Simulation summary

Cu2CdGeSSe3 in Cm (2 GPa) was studied in hybrid DFT (HSE06), where its calculated smallest direct gap equals 1.164 eV.
Within hybrid DFT (HSE06), Na2Bi2O2SSe in P4mm (under uniaxial strain of +1.5% in the [001] direction) is found to have a calculated smallest direct gap of 2.117 eV.
Mg3Pb2HgS6 in P3m1 was studied in B3PW91, where its calculated smallest direct gap equals 2.652 eV.
RbKTe in P4/nmm was studied in hybrid DFT (HSE06), where its calculated smallest direct gap equals 2.599 eV.
Within hybrid DFT (HSE06), Cd3Zn5S5Se3 in P3m1 (on the lattice of Mg3Zn5S5Se3) is found to have a calculated smallest direct gap of 2.276 eV.
Within DFT (PBEsol), RbLi2CuSe2 in I4mm is found to have a calculated smallest direct gap of 2.602 eV.
BeCd3Se2Te2 in Pmm2 was studied in vdW-DF-cx, where its calculated smallest direct gap equals 0.602 eV.
Within GLLB-SC, low-pressure magnesium boronitride (ε_biax = -2% in the (0001) plane) is found to have a calculated smallest direct gap of 3.692 eV.
Experiment gives AlSb (F-43m) a smallest direct gap of 2.32 eV (zincblende, 77 K, optical). Within hybrid DFT (HSE06), aluminium antimonide is found to have a calculated smallest direct gap of 2.243 eV.
Within r²SCAN+rVV10, BaIn2P2 in R-3m is found to have a calculated smallest direct gap of 0.397 eV.
Within hybrid DFT (HSE06), TlSiO3 in P-31m is found to have a calculated smallest direct gap of 1.384 eV.
Measurements on unstrained ZnS (β, F-43m) find a band gap of 3.66 eV. zinc-blende ZnS in F-43m (under uniaxial strain of -2% in the [001] direction) was studied in hybrid DFT (HSE06), where its calculated smallest direct gap equals 3.191 eV.
cesium trifluorostannate in R3c was studied in evGW0@PBEsol, where its calculated smallest direct gap equals 6.582 eV.
Experiment gives GeO2 (rutile, P42/mnm) a band gap of 4.68 eV (10 K, optical absorption). α-cristobalite germanium(IV) oxide in P41212 was studied in revM06, where its calculated smallest direct gap equals 7.638 eV.
Within r²SCAN+rVV10, TlCdFBr2 in P21/m is found to have a calculated smallest direct gap of 3.684 eV.
Li2Ag2SeTe in P-6m2 was studied in hybrid DFT (HSE06), where its calculated smallest direct gap equals 0.482 eV and its hole mass (harmonic mean over directions) equals 0.192 m_e.
Within PBEsol0, lanthanum orthoarsenate in I41/amd (lattice fixed to that of LaVO4) is found to have a calculated smallest direct gap of 6.723 eV.
Within hybrid DFT (HSE06), BaSr2CaTe4 in P2/m is found to have a calculated smallest direct gap of 2.378 eV.
Within DD-r²SCANH, pyrite-type GeN2 in Pa-3 is found to have a calculated smallest direct gap of 4.599 eV.
Mg5STe4 in R3m was studied in HSE03+SOC, where its calculated smallest direct gap equals 2.259 eV.
Within hybrid DFT (HSE06), SrMgSbH in P3m1 is found to have a calculated smallest direct gap of 2.885 eV and a hole mass (harmonic mean over directions) of 0.421 m_e.
Mg3SnS2Te2 in P3m1 (6 GPa) was studied in GW (G₀W₀@HSE06), where its calculated smallest direct gap equals 1.986 eV.
Within hybrid DFT (HSE06), AgTlSTe in I212121 is found to have a calculated smallest direct gap of 0.245 eV.
InGaSe2 in P3m1 (sheared by +4.5% between the [11-20] and [0001] axes) was studied in BEEF-vdW, where its calculated smallest direct gap equals 0.524 eV.
Zn5S3SeTe in R3m was studied in hybrid DFT (HSE06), where its calculated smallest direct gap equals 1.182 eV and its hole mass (harmonic mean over directions) equals 0.321 m_e.
Within MGGAC, YHBrI in P63mc (under uniaxial strain of -2% in the [0001] direction) is found to have a calculated smallest direct gap of 4.115 eV.
In2SbGaAlAs5 in Cm was studied in hybrid DFT (HSE06), where its calculated smallest direct gap equals 1.028 eV.
Ga5PAsSb3 in R3m was studied in r²SCAN0+SOC, where its calculated smallest direct gap equals 0.667 eV.
In experiments on MgTiO3 (R-3), the band gap is 3.7 eV (298 K). Within DD-r²SCANH, ilmenite magnesium titanium trioxide is found to have a calculated smallest direct gap of 5.986 eV.
Within hybrid DFT (HSE06), Ge6SSe3Te2 in Pmm2 is found to have a calculated smallest direct gap of 0.359 eV and a hole mass (harmonic mean over directions) of 0.119 m_e.
Within hybrid DFT (HSE06), Mg2LaHgP3 in P63/mmc (under uniaxial strain of +1.2% in the [11-20] direction) is found to have a calculated smallest direct gap of 0.513 eV, an energy relative to the unstrained cell of 1.487 meV/atom and a uniaxial stress, positive in tension of 1.694 GPa.
InGaPSb in P3m1 was studied in hybrid DFT (HSE06), where its calculated smallest direct gap equals 0.563 eV.